crystal; space group; system; method; remark; result; experiment
ScGaN2; R-3m; -; DFT-PBE; -; "elastic constant C33 425.5 GPa; elastic constant C44 101.3 GPa"; -
Cu₃S₂Se; P3m1; 3 GPa; DFT-PBEsol; -; "elastic constant C33 133.8 GPa; elastic constant C44 10.14 GPa; Poisson's ratio (Hill average) 0.448; longitudinal speed of sound in a polycrystal 4.728 km/s; transverse speed of sound in a polycrystal 1.454 km/s; elastic Debye temperature 191.0 K"; -
LaAg2Al3; P6/mmm; -; DFT-PBE; -; "elastic constant C33 164.5 GPa; elastic constant C44 52.61 GPa; Poisson's ratio (Hill average) 0.246; longitudinal speed of sound in a polycrystal 5.008 km/s; transverse speed of sound in a polycrystal 2.905 km/s; elastic Debye temperature 351.9 K"; -
In₂PAs; P4̄m2; -; r²SCAN+D3(BJ); -; "elastic constant C33 93.64 GPa; elastic constant C44 43.07 GPa; Poisson's ratio (Hill average) 0.289; Vickers hardness (empirical estimate) 4.872 GPa; longitudinal speed of sound in a polycrystal 4.563 km/s; transverse speed of sound in a polycrystal 2.487 km/s"; -
TiSiC₂; P6₃mc; -; DFT-PBEsol; -; "elastic constant C33 366.0 GPa; elastic constant C44 33.90 GPa; Poisson's ratio (Hill average) 0.331; longitudinal speed of sound in a polycrystal 8.903 km/s; transverse speed of sound in a polycrystal 4.475 km/s; elastic Debye temperature 660.4 K"; -
MoSSe; P6₃mc; -; PBE+D3(BJ); -; "elastic constant C33 68.04 GPa; elastic constant C44 22.41 GPa"; -
InAlAs₂; P3m1; -; DFT-PBEsol; -; "elastic constant C33 128.2 GPa; elastic constant C44 25.49 GPa; Poisson's ratio (Hill average) 0.288; Vickers hardness (empirical estimate) 4.712 GPa; longitudinal speed of sound in a polycrystal 4.689 km/s; transverse speed of sound in a polycrystal 2.561 km/s"; -
alpha-quartz silicon(IV) oxide; P3₂21; -; DFT-r2SCAN; -; "elastic constant C33 106.5 GPa; elastic constant C44 58.86 GPa; Poisson's ratio (Hill average) 0.084; longitudinal speed of sound in a polycrystal 6.048 km/s; transverse speed of sound in a polycrystal 4.077 km/s; elastic Debye temperature 569.1 K"; C33 = 107.7 GPa (α-quartz, single crystal), C44 = 57.8 GPa (α (trigonal), single crystal, 298 K), Poisson's ratio = 0.08 (quartz, isotropic mean value for mineral), longitudinal speed of sound = 6.02 km/s (from the elastic constants, on a single crystal), transverse speed of sound = 4.09 km/s (295 K, Voigt-Reuss-Hill average of measured elastic constants), Debye temperature = 570 K (quartz, 298 K, from elastic constants, from room-temperature elastic constants)
Ga₂TeSe; R3m; -; PBE+D3; -; "elastic constant C33 30.76 GPa; elastic constant C44 11.46 GPa"; -
Sn₂CdZnO₄; P4/mmm; -; DFT-PBEsol; -; "elastic constant C33 189.6 GPa; elastic constant C44 34.15 GPa; Poisson's ratio (Hill average) 0.372; longitudinal speed of sound in a polycrystal 4.877 km/s; transverse speed of sound in a polycrystal 2.199 km/s; elastic Debye temperature 307.9 K"; -
HfMoN₂; P3̄m1; -; RPBE; -; "elastic constant C33 641.1 GPa; elastic constant C44 198.1 GPa; Poisson's ratio (Hill average) 0.228; longitudinal speed of sound in a polycrystal 6.723 km/s; transverse speed of sound in a polycrystal 3.990 km/s; elastic Debye temperature 587.5 K"; -
scandium(III) nitride; P6₃mc; in the InN lattice; DFT-PBE; -; "elastic constant C33 112.4 GPa; elastic constant C44 57.07 GPa; Poisson's ratio (Hill average) 0.244; longitudinal speed of sound in a polycrystal 7.121 km/s; transverse speed of sound in a polycrystal 4.141 km/s; elastic Debye temperature 537.5 K"; unstrained ScN (Fm-3m): Debye temperature = 721 K
barium aluminum tantalate; P4/mmm; -; DFT-r2SCAN; -; "elastic constant C33 240.9 GPa; elastic constant C44 133.0 GPa; Poisson's ratio (Hill average) 0.225; longitudinal speed of sound in a polycrystal 6.658 km/s; transverse speed of sound in a polycrystal 3.967 km/s; elastic Debye temperature 557.9 K"; -
rutile-type zinc(II) fluoride; -; -; DFT-PBEsol; -; "elastic constant C33 199.2 GPa; elastic constant C44 34.63 GPa; Poisson's ratio (Hill average) 0.358"; C33 = 192.2 GPa, C44 = 39.5 GPa, Poisson's ratio = 0.334 (rutile, 296 K, Hill average from single-crystal elastic constants, ultrasonic pulse)
2H-niobium(IV) selenide; P6₃/mmc; -; vdW-DF-C09; -; "elastic constant C33 57.04 GPa; elastic constant C44 6.78 GPa; Poisson's ratio (Hill average) 0.306"; C33 = 52 GPa, C44 = 19 GPa
Ba₂TiZrO₆; P4/mmm; in the Ba₂HfZrO₆ lattice; DFT-PBEsol; -; "elastic constant C33 233.2 GPa; elastic constant C44 90.94 GPa; Poisson's ratio (Hill average) 0.217; longitudinal speed of sound in a polycrystal 6.500 km/s; transverse speed of sound in a polycrystal 3.909 km/s; elastic Debye temperature 528.5 K"; -
molybdenum diboride; P6₃/mmc; -; r²SCAN+rVV10; -; "elastic constant C33 706.7 GPa; elastic constant C44 235.0 GPa; Poisson's ratio (Hill average) 0.200; longitudinal speed of sound in a polycrystal 9.391 km/s; transverse speed of sound in a polycrystal 5.753 km/s; elastic Debye temperature 906.1 K"; MoB2 (phase not stated): Debye temperature = 534 K (calorimetric, low-temperature heat capacity)
germanium carbide; P3m1; -; DFT-PBEsol; -; "elastic constant C33 452.0 GPa; elastic constant C44 131.2 GPa; Poisson's ratio (Hill average) 0.178; Vickers hardness (empirical estimate) 23.00 GPa; longitudinal speed of sound in a polycrystal 8.108 km/s; transverse speed of sound in a polycrystal 5.075 km/s"; -
wurtzite cadmium(II) selenide; P6₃mc; -; DFT-PBE; -; "elastic constant C33 74.78 GPa; elastic constant C44 12.90 GPa; Poisson's ratio (Hill average) 0.351; longitudinal speed of sound in a polycrystal 3.485 km/s; transverse speed of sound in a polycrystal 1.669 km/s; elastic Debye temperature 180.6 K"; C33 = 84.51 GPa (wurtzite, single crystal, 298 K, adiabatic), C44 = 13.15 GPa (wurtzite, single crystal, 298 K, adiabatic), Poisson's ratio = 0.37, longitudinal speed of sound = 3.86 km/s (single crystal, 300 K, piezoelectrically active mode), transverse speed of sound = 1.54 km/s (300 K), Debye temperature = 180 K
ZrHfC₂; P4/mmm; -; DFT-PBEsol; -; "elastic constant C33 518.7 GPa; elastic constant C44 163.8 GPa; Poisson's ratio (Hill average) 0.204; longitudinal speed of sound in a polycrystal 7.017 km/s; transverse speed of sound in a polycrystal 4.278 km/s; elastic Debye temperature 606.6 K"; -
indium(II) telluride; R3m; -; PBE+D3(BJ); -; "elastic constant C33 32.80 GPa; elastic constant C44 11.11 GPa; Poisson's ratio (Hill average) 0.260"; -
wurtzite cadmium monosulfide; -; -; DFT (LDA); -; "elastic constant C33 101.7 GPa; elastic constant C44 15.47 GPa"; C33 = 95.2 GPa (greenockite, single crystal), C44 = 14.8 GPa (wurtzite)
InGaP₂; P3m1; -; DFT-PBEsol; -; "elastic constant C33 159.6 GPa; elastic constant C44 32.55 GPa"; -
delafossite silver indium oxide; R3̄m; -; r²SCAN+rVV10; -; "elastic constant C33 333.0 GPa; elastic constant C44 7.47 GPa; Poisson's ratio (Hill average) 0.396"; -
wurtzite gallium monoarsenide; P6₃mc; -; PBEsol+D3(BJ); -; "elastic constant C33 162.1 GPa; elastic constant C44 33.47 GPa; Poisson's ratio (Hill average) 0.269; Vickers hardness (empirical estimate) 6.314 GPa; longitudinal speed of sound in a polycrystal 4.963 km/s; transverse speed of sound in a polycrystal 2.791 km/s"; GaAs (F-43m): Poisson's ratio = 0.244 (isotropic average of measured elastic constants), Knoop hardness = 7.5 GPa, longitudinal speed of sound = 5.15 km/s (acoustic velocity for backward Brillouin scattering), transverse speed of sound = 3.35 km/s (single crystal, 300 K, piezoelectrically active shear mode)
cristobalite-like boron orthophosphate; -; -; DFT-PBE; -; "elastic constant C33 160.8 GPa; elastic constant C44 63.95 GPa; Poisson's ratio (Hill average) 0.112; longitudinal speed of sound in a polycrystal 7.240 km/s; transverse speed of sound in a polycrystal 4.786 km/s; elastic Debye temperature 700.7 K"; -
WC-type NbN; P-6m2; -; DFT-PBE; -; "elastic constant C33 761.9 GPa; elastic constant C44 213.9 GPa; Poisson's ratio (Hill average) 0.223; longitudinal speed of sound in a polycrystal 8.583 km/s; transverse speed of sound in a polycrystal 5.124 km/s; elastic Debye temperature 760.5 K"; "NbN (hexagonal epsilon-NbN, P63/mmc): Poisson's ratio = 0.272 (ceramic, 300 K, ultrasonic interferometry), longitudinal speed of sound = 8.77 km/s (ceramic, 300 K, ultrasonic interferometry), transverse speed of sound = 4.91 km/s (ceramic, 300 K, ultrasonic interferometry); NbN (phase not stated): Debye temperature = 309 K"
GaAl₂N₃; I4̄m2; -; PBE+D3(BJ); -; "elastic constant C33 271.3 GPa; elastic constant C44 169.4 GPa"; -
YPbPS; P4/mmm; -; DFT-PBE; -; "elastic constant C33 154.9 GPa; elastic constant C44 25.57 GPa; Poisson's ratio (Hill average) 0.253; longitudinal speed of sound in a polycrystal 4.539 km/s; transverse speed of sound in a polycrystal 2.610 km/s; elastic Debye temperature 296.8 K"; -
MgMnO₂; P3m1; -; DFT-PBEsol; not the ground state; "elastic constant C33 148.2 GPa; elastic constant C44 33.48 GPa"; -
ThSbSe; P4/nmm; -; DFT-PBEsol; -; "elastic constant C33 155.1 GPa; elastic constant C44 38.25 GPa; Poisson's ratio (Hill average) 0.301; longitudinal speed of sound in a polycrystal 3.902 km/s; transverse speed of sound in a polycrystal 2.082 km/s; elastic Debye temperature 234.4 K"; -
CsO₃Cl; R3m; in the RbO₃Cl lattice; DFT (LDA); -; "elastic constant C33 56.32 GPa; elastic constant C44 20.07 GPa; Poisson's ratio (Hill average) 0.316; longitudinal speed of sound in a polycrystal 4.124 km/s; transverse speed of sound in a polycrystal 2.140 km/s; elastic Debye temperature 284.6 K"; -